Q: What does r2SCAN+U give for NiSnO3 (R3c)?
A: The largest local moment is 1.68 μ_B, the saturation magnetisation μ_0M_s is 0.00 T and the energy by which FM order is favored over the best competing order is -17.3 meV per magnetic atom.

Task: estimate the r2SCAN+rVV10 result for BiAgTeSe (F-43m, #216).
Answer: crystal density 8.14 g/cm^3, E_compound − E_competing phases 30 meV atom⁻¹ and E_coh 2.97 eV per atom

Q: What does r2SCAN+U give for RuFe2O5 (P-3c1, #165)?
A: The average volume per atom is 10.2 Å³ per atom.

Task: estimate the HSE06 result for Mg2Si3(BF4)4F12 (P3).
Answer: theoretical smallest valence-to-conduction band separation at the same k-point 10.14 eV

Q: What does r²SCAN give for IrTaSi (Pnma, #62)?
A: The crystal density is 15.14 g/cm^3, the E_compound − E_competing phases is -172 meV atom⁻¹, the E_coh is 7.46 eV per atom and the total density of states (TDOS) at E_F is 0.17 per eV per atom.

Task: estimate the r²SCAN result for Fe16Sc6Si7 (I4/mmm, #139).
Answer: largest local moment 2.54 μ_B, saturation magnetisation μ_0M_s 0.00 T, modulus of the electron spin polarization P(E_F) 0.00 % and energy by which FM order is favored over the best competing order -7 meV per magnetic atom

Q: What does r2SCAN+rVV10 give for Au3SbSe4 (P-1, #2)?
A: The E_f is -0.13 eV per atom.

Task: estimate the r2SCAN+D4 result for ZnSb2 (P-3m1, #164).
Answer: E_f 0.00 eV per atom

Task: estimate the r2SCAN+rVV10 result for ScSnSbS5 (Pnma).
Answer: total magnetic moment per atom 0.00 μ_B/atom

Q: What does LDA give for PtY (Cmcm, #63) (compare: structure)?
A: The LDA-calculated energy gap is 0.00 eV.

Task: estimate the r2SCAN+rVV10 result for Cr3MgRb3CsCl12 (R-3, #148).
Answer: crystal density 3.34 g/cm^3, E_compound − E_competing phases 13 meV atom⁻¹ and E_coh 3.57 eV per atom

Task: estimate the r²SCAN result for the (11-20) MgLiH3 surface (R3c, #161).
Answer: surface formation energy 0.68 J m-2

Q: What does r²SCAN give for TaHf2C (C2, #5)?
A: The crystal density is 13.69 g/cm^3, the E_compound − E_competing phases is 48 meV atom⁻¹, the E_coh is 7.61 eV per atom and the total density of states (TDOS) at E_F is 0.72 per eV per atom.

Q: What does HSE06 give for Cu2TbAg6K5F32 (P2, #3) (remark: 4f levels left out)?
A: The theoretical smallest valence-to-conduction band separation at the same k-point is 3.73 eV.

Q: What does r²SCAN give for AgGaO2 (I-42d)?
A: The average volume per atom is 13.5 Å³ per atom.
As measured, AgGaO2 (Pna21) has a volume of 13.59 Å³/atom (293 K, diffraction).

Q: What does r2SCAN+rVV10 give for BiZn3 (P-3, #147)?
A: The E_f is 0.02 eV per atom.

Q: What does HSE06 give for VMg2O3 (Fddd, #70)?
A: The largest local moment is 2.19 μ_B, the saturation magnetisation μ_0M_s is 0.00 T and the energy by which FM order is favored over the best competing order is -209 meV per magnetic atom.

Task: estimate the diffusion Monte Carlo on cohesion (with LDA's fixed nodes) result for P2S7 (P21/c, #14).
Answer: diffusion Monte Carlo cohesive energy 3.14 eV per atom

Q: What does r2SCAN+rVV10, under hydrostatic pressure give for half-Heusler LiMgBi (F-43m)?
A: The bulk modulus from hydrostatic compression is 36 GPa.

Task: estimate the r2SCAN+DMFT at 600 K, paramagnetic result for 1T-VS2.
Answer: effective mass enhancement from dynamical mean-field theory 1.42, DMFT Sommerfeld coefficient per mole of formula units 9.7 mJ/(mol K²), maximum instantaneous local moment along a single axis (DMFT) 1.79 μ_B, largest long-lived local moment along one axis in paramagnetic DMFT 0.41 μ_B and paramagnetic DFT+DMFT gap 0.0 eV

Task: estimate the r²SCAN result for the (110) Re2TaC surface (I4/mmm, #139).
Answer: surface formation energy 2.49 J m-2

Q: What does HSE06 give for Sn3InMgCs3 (P212121, #19)?
A: The theoretical smallest valence-to-conduction band separation at the same k-point is 1.33 eV and the theoretical E_g (with SOC) is 1.26 eV.

Q: What does r2SCAN+rVV10 give for AuNbSbTe4 (Pnma)?
A: The total magnetic moment per atom is 0.00 μ_B/atom.

Task: estimate the r2SCAN+rVV10 result for TiCuSbS4 (Pnma, #62).
Answer: average volume per atom 20.8 Å³ per atom